- CoNiCu in P3m1, trigonal, biaxial ε∥ = -0.75%, (101̄0) plane: DFT (LDA) volume 10.2 Å3/atom
- PbZnTe₂ in P4̄m2, tetragonal: PET-MAD-S 1.6+D3(BJ) (machine-learned potential) volume 36.5 Å3/atom
- MgCaO₂ in R3̄m, rhombohedral, biaxial ε∥ = -2%, (112̄0) plane: rigid-ion Morse (force field) volume 11.3 Å3/atom
- Ni₃Fe in I4/mmm, tetragonal: DFT-PBE volume 11.1 Å3/atom [expt.: Ni3Fe (Pm-3m): volume 11.14 Å³/atom (diffraction)]
- trigonal Te in P3₁21, trigonal, biaxial ε∥ = -1.5%, (0001) plane: PBE+D3(BJ) volume 31.2 Å3/atom [expt.: unstrained Te (P3221): volume 33.77 Å³/atom (diffraction)]
- GaTa in Cmmm, orthorhombic: MACE-MPA-0 (machine-learned potential) volume 16.8 Å3/atom
- IrPtNi₂Si₄ in Pm, monoclinic, [001] axis strained uniaxially by -0.5%: MACE-MPA-0 (machine-learned potential) volume 13.6 Å3/atom
- chalcopyrite CdSiAs₂: MS2 volume 23.7 Å3/atom
- Pb₂Cd₂SnTe₅ in R3m, rhombohedral: DFT-r2SCAN volume 31.5 Å3/atom
- La₄C₂N₅ in C2/m, monoclinic: DFT-PBEsol volume 14.1 Å3/atom
- cubic ZrO2 in Fm-3m: DFT-PBEsol volume 10.8 Å3/atom [expt.: volume 11.34 Å³/atom (diffraction)]
- tetragonal PbTiO3 in P4mm: BLYP volume 14.9 Å3/atom [expt.: volume 12.63 Å³/atom (diffraction)]